| compound | space group | measured | functional | remark | bulk modulus K [GPa] |
|---|---|---|---|---|---|
| Zn₂SbMn₃O₈ | R-3m | - | GGA-PBEsol | not the ground state | 153 |
| SrHOI | C2/m | - | SevenNet-l3i5 (machine-learned potential) | - | 21 |
| Y₂TaAs₃O | Immm | - | SevenNet-0 (machine-learned potential) | - | 93 |
| CaAl₂S₄ | I4/m | - | GGA-PBEsol | - | 24 |
| tetragonal BaZrS₃ | - | - | r²SCAN | - | 76 |
| InCoS₂ | R-3m | - | GGA-PBEsol | - | 72 |
| NOCl | Pnma | - | LDA | - | 20 |
| Lu₃RuGa₂Zn₃ | P-62m | - | PET-OMat-S (machine-learned potential) | - | 81 |
| CuAuNiSn₂ | P3m1 | - | HSE06 | - | 109 |
| MoCo₂Ni | I4/mmm | - | MACE-MPA-0 (machine-learned potential) | - | 264 |
| Zr₄Nb₅ | P-3m1 | - | GGA-PBEsol | - | 131 |
| Zn₄SSe₃ | Pmm2 | - | r²SCAN | - | 68 |
| LiRuSe₃ | R-3 | - | SevenNet-l3i5 (machine-learned potential) | - | 56 |
| YOs₃B₂ | P6/mmm | - | MACE-MPA-0 (machine-learned potential) | - | 228 |
| Ti₂WCo₆Ni₃ | R3m | - | SevenNet-l3i5 (machine-learned potential) | - | 201 |
| Ca₂PbI₆ | P-31m | - | r²SCAN+D3(BJ) | - | 13 |
| LiNbIrAl | F-43m | - | WC | - | 178 |
| Ca₂CdPt₄Ge₃ | P-4m2 | - | r²SCAN | - | 110 |
| Mn5Ge | R32 | - | GGA-PBEsol | not the ground state | 241 |
| B1 YSb | - | bulk modulus 58 GPa (synchrotron powder X-ray diffraction under pressure) | GGA-PBEsol | - | 65 |
| CaPtAl₄Ge₂ | R-3m | - | PET-OMat-S (machine-learned potential) | - | 67 |
| Zr₃SiN | Cmcm | - | PET-OMat-S (machine-learned potential) | - | 155 |
| TiCo | Pnma | TiCo (Pm-3m): bulk modulus 154 GPa | MACE-MPA-0 (machine-learned potential) | - | 135 |
| MoMnNi₂ | I4/mmm | - | r²SCAN | doubtful | 190 |